Simulation summary

crystal & space group & functional & mean atomic volume [Å3/atom] & measured \\
\hline
orthorhombic ZrSe$_5$ & Cmcm & r²SCAN+rVV10 & 26.3 & - \\
hübnerite (manganese tungsten oxide) & - & DFT (r2SCAN) & 11.4 & volume 11.58 Å³/atom (diffraction) \\
PuGe3 & Pm-3m & DFT (r2SCAN) & 19.3 & - \\
PtAsS & Pca21 & DFT (r2SCAN) & 18.0 & - \\